Simulation summary

TlScF6 (R-3), at 15 GPa
functional: HISS
calculated bandgap: 7.42 eV

Br6CdNa2Sn (R3)
functional: evGW0@r²SCAN
calculated bandgap: 3.90 eV

Cu7V (Fm-3m)
functional: HSE06 hybrid DFT
compression modulus: 119 GPa

W (Im-3m)
functional: HSE06 hybrid DFT
electronic density of states near the Fermi level (within about 0.2 eV): 0.299 states/eV per atom
average Fermi velocity: 9.925 10⁵ m/s

Br2HTl (I4/mcm)
functional: r2SCAN meta-GGA
lattice parameter a: 7.472 angstrom
lattice parameter c: 8.052 angstrom
ρ_calc: 5.396 g/cm^3
average nearest-neighbor distance: 2.140 angstrom
⟨dNN⟩ for Br: 1.703 angstrom

AlSSbZn (R3m)
functional: r2SCAN meta-GGA
ΔEf: -0.54 eV per atom

AgBr3Pb (Pm), (001) in-plane biaxial strain of +1.2%
functional: PBEsol+D3(BJ)
calculated minimum vertical band gap: 2.087 eV

InSb-I, (111) in-plane biaxial strain of +1.5%
functional: DFT-LDA
elastic strain energy: 4.233 meV/atom
direction-averaged in-plane stress σip (positive for tension): 1.345 GPa

K2YInO4 (P2/m)
functional: HSE06 hybrid DFT
calculated bandgap: 4.14 eV

alpha-CW
functional: HSE12+SOC
remark: without LO-TO splitting
top zone-centre optical mode: 658 cm⁻¹

Fe2Nb3Pd (P4/mmm)
functional: GAM
remark: doubtful
volume per atom: 15.6 A^3/atom

SSeTe2Zr2 (P3m1), [11-20] axis strained uniaxially by +1%
functional: rVV10
remark: without LO-TO splitting
top zone-centre optical mode: 271 cm⁻¹

L12 Pd3Pt (Pm-3m)
functional: r2SCAN meta-GGA
lattice parameter a: 3.912 angstrom
ρ_calc: 14.26 g/cm^3
average nearest-neighbor distance: 2.766 angstrom
average distance between Pd and its 12 nearest neighbours: 2.766 angstrom

GeS2O8 (C2/m)
functional: DSH+SOC
calculated bandgap: 8.60 eV

AgAuHfLi2S4 (I222)
functional: r2SCAN meta-GGA
ΔEf: -1.07 eV per atom

Ag2SrY (P4/mmm)
functional: GGA-PBEsol
compression modulus: 48 GPa

CuAgZnGeS4 (I-4), +1.12% shear strain between [110] and [001]
functional: GGA-PBEsol
elastic strain energy: 0.293 meV/atom
shearing stress: 0.426 GPa

Cu3Ni (Pm-3m)
functional: EAM (force field)
volume per atom: 11.6 A^3/atom

InAlN2 (R3m), +1.6% biaxial strain in the (10-10) plane, other dimensions held
functional: GGA-PBEsol
calculated minimum vertical band gap: 0.634 eV
experiment: Al0.5In0.5N (alloy, wurtzite, P63mc): optical gap 2.56 eV (film, sputtered on sapphire, degenerate n-type 10^20-10^21 cm-3, Burstein-Moss shifted)

In6PSb5 (C222)
functional: HSE06 hybrid DFT
calculated minimum vertical band gap: 0.310 eV

NbO4Sc (C2/c)
functional: MN12-SX
calculated minimum vertical band gap: 5.336 eV
experiment: NbO4Sc (monoclinic wolframite-type, P2/c): band gap 4.8 eV (powder, UV-vis diffuse reflectance)

BN (R3m)
functional: GGA-PBEsol
remark: without LO-TO splitting
top zone-centre optical mode: 1254 cm⁻¹
experiment: BN (hexagonal, AA' stacking, P63/mmc): highest zone-centre phonon 1367 cm⁻¹ (infrared spectroscopy)

PtSe8Zr3 (P-3m1)
functional: rVV10
volume per atom: 25.0 A^3/atom

LiNRb2 (P-4m2)
functional: r²SCAN+D3(BJ)
electronic density of states near the Fermi level (within about 0.4 eV): 0.596 states/eV per atom

HfO8Pb2Si (I-4m2)
functional: RS-DDH
calculated minimum vertical band gap: 2.647 eV

BaTaO3 (Pm-3m)
functional: GGA-PBEsol
compression modulus: 197 GPa

Ni3PtSc2 (R-3m)
functional: LAK
electronic density of states near the Fermi level (within about 0.2 eV): 0.707 states/eV per atom

CoGa2Se4 (I-42m), constrained to the MnGa2Se4 lattice
functional: r2SCAN meta-GGA
highest Γ-point phonon frequency of the simulation cell: 283.0 cm⁻¹
largest atomic spin magnetic moment: 2.417 μ_B

F6PdSr (Fm-3m), (001) in-plane biaxial strain of +3%
functional: r²SCAN+D3(BJ)
elastic strain energy: 13.93 meV/atom
direction-averaged in-plane stress σip (positive for tension): 3.377 GPa

Fe3Mn5N2 (I4/mmm)
functional: MS-B86bl
net spin moment: 2.44 μB/atom

BaF6Sn (R-3m)
functional: DSH
calculated minimum vertical band gap: 11.18 eV

MoRh5 (P-62m)
functional: GGA-PBEsol
ΔEf: -0.18 eV per atom